Simulation summary

formula, space group, system, method, remark, computed bandgap energy [eV], measured
Sn₂BiLiO₆, "R3, No. 146", P = 6 GPa, HSE06@PBE, -, 3.29, -
Bi₃SbTe₆, "R3m, No. 160", "(0001) biaxial strain, ε∥ = -3%, ε⊥ = 0", LDA, doubtful: the gap is so narrow that the bands may be crossed or inverted, 0.07, -
ordered W₀.₅Mo₀.₅Se₂, "P6̄m2, No. 187", -, HSE06@PBE, -, 1.31, "W0.5Mo0.5Se2 (monolayer, P63/mmc): optical gap 1.57 eV (monolayer, 300 K, photoluminescence)"
Si₃N₂P₂, "P2₁/m, No. 11", -, vdW-DF-cx, -, 0.00, -
CsCl-type MgLi, -, -, revPBE, -, 0.00, -
NbTiSi₄, "F222, No. 22", -0.75% axial strain in the [001] direction, GGA-PBEsol, -, 0.00, -
SnSi₃CGe₃, "Pm, No. 6", biaxially strained by +1% in the (001) plane, r²SCAN, -, 0.00, -
ordered W₀.₅Mo₀.₅S₂, "P6̄m2, No. 187", +3% axial strain in the [112̄0] direction, r²SCAN, -, 0.86, "unstrained W0.5Mo0.5S2 (alloy, P63/mmc): band gap 1.4 eV (photoluminescence at ambient conditions)"
GaAl4P5, Cm, -, r²SCAN, -, 1.91, -
TiSiO₄, "P2, No. 3", +0.75% axial strain in the [010] direction, PBE0, -, 6.48, -
ordered W₀.₅Mo₀.₅O₂, "P6̄m2, No. 187", P = 4 GPa, revPBE, -, 0.46, -
AuCaAs, "P6₃/mmc, No. 194", biaxially strained by -1% in the (101̄0) plane, vdW-DF-cx, -, 0.00, -
In4P3As, I-42m, -, r²SCAN, -, 0.79, -
Sn4Ge2Se3Te3, P2/m, at 4 GPa, HSE, -, 0.00, -
ordered Ge₀.₂₅Si₀.₇₅, "P4̄m2, No. 115", -, HSE, -, 0.96, -
ordered In₀.₅Ga₀.₅NbS₂Se₂, -, "two-dimensional crystal, in the ScInNb₂S₄Se₄ lattice", PW91, doubtful: the gap is so narrow that the bands may be crossed or inverted, 0.02, -
AlY₃N₄, "Cm, No. 8", -, HSE06@PBE, -, 2.86, -
MoNbN2, P-6m2, -, AM05, -, 0.00, -
ZrSnO₃, "R3m, No. 160", biaxially strained by +1% in the (0001) plane, HSE, -, 3.66, -
VAsO5, P-1, +1% biaxial strain in the (001) plane, PBE+D3(BJ), -, 1.36, -
monoclinic In₂Ge₂O₇, -, -1.6% axial strain in the [100] direction, HSE06@PBE, -, 3.51, unstrained In2Ge2O7 (C2/m): band gap 4.43 eV
La₂Na₂Si₃O₁₀, "I4/mmm, No. 139", -, r2SCAN+D3(BJ), -, 3.38, -
MoFeCo3Cu3, P-4m2, -, GGA-PBEsol, -, 0.00, -
TaRbO₃, "Amm2, No. 38", -, HSE, -, 3.79, -